Computed values

| Crystal | Symmetry | Case | Theory | Result | experimental value |
|---|---|---|---|---|---|
| ordered Cd₀.₂₅Zn₀.₇₅O | #115 | - | HSE06 | theoretical lowest direct bandgap 1.810 eV | Cd0.25Zn0.75O (alloy, P63mc): band gap 2.46 eV (film, near-band-edge luminescence) |
| half-Heusler TiIrAs | - | pressure: 8 GPa | mBEEF | theoretical lowest direct bandgap 1.190 eV | - |
| Ag₂HgSiSe₄ | #121 | shear strain of +6.75% between the [110] and [001] directions | HISS | theoretical lowest direct bandgap 1.440 eV; energy difference ΔE with respect to the unstrained lattice 7.755 meV per atom; τ 1.425 GPa | - |
| zinc metatitanate | #36 | - | HSE06 | theoretical lowest direct bandgap 4.143 eV | ZnTiO3 (R-3): band gap 3.1 eV |